Benchmark for Mn3InN (Pm-3m)

Lattice constant a: calculated: GGA-PBEsol 3.821 Å | expt.: 4.021 Å (cubic, 298 K); 4.029 Å (295 K)
Net moment: calculated: AM05 0.656 μB/atom; revPBE 0.66 μB/atom; GGA-PBEsol 0.636 μB/atom; HSE06 1.915 μB/atom; GGA-PBE 0.699 μB/atom; SCAN 1.937 μB/atom | expt.: 0.618 μB (saturation moment per atom, perovskite, ferromagnetic, per Mn atom)